Within r2SCAN, tetragonal NaO3Ta (P4/mbm) is found to have a volume of 11.9 Å³/atom. In experiments on NaO3Ta (Pnma), the volume is 12.54 Å³/atom (diffraction).

Cu2O4RuZn (C2/m) was studied in r2SCAN, where its largest atomic moment equals 1.09 μB, its magnetisation equals 0.00 T and its lead of parallel spins over the best other order equals -14.7 meV per magnetic atom.

Within r2SCAN, ZnGa2TiO6 (I212121) is found to have a volume of 10.8 Å³/atom.

Within r2SCAN, CGa2Mo2 (P63/mmc) is found to have a bulk modulus of 166 GPa. In experiments on CGa2Mo2 (P63/mmc), the bulk modulus is 139 GPa (synchrotron X-ray diffraction in a diamond anvil cell).